Calculated properties

Formula, Space group, Case, Method, Remark, Top optical phonon [cm⁻¹], measured
CaAg2S2, I41/amd, -, SevenNet-0 (machine-learned potential), without LO-TO splitting, 304, -
B7NP6, "I-4m2, No. 119", -, PET-OMat-S (machine-learned potential), without LO-TO splitting, 867, -
RbKHgSb, "P-3m1, No. 164", -, PET-OMAD-S (machine-learned potential), without LO-TO splitting, 121, -
Pt2Al3, "P-3m1, No. 164", +1.2% uniaxial strain along [0001], MEAM (force field), without LO-TO splitting, 432, -
VPtSSe3, P3m1, -, rVV10, without LO-TO splitting, 268, -
Sc2O3, "R-3c, No. 167", -, DFT (PBEsol), without LO-TO splitting, 638, "Sc2O3 (Ia-3): highest zone-centre phonon = 669 cm⁻¹ (powder, Raman)"
NbNi7, "Fm-3m, No. 225", -, PET-OMat-S (machine-learned potential), without LO-TO splitting, 276, -
KRuF2Cl2, "P4/mmm, No. 123", -, MACE-MPA-0 (machine-learned potential), without LO-TO splitting, 465, -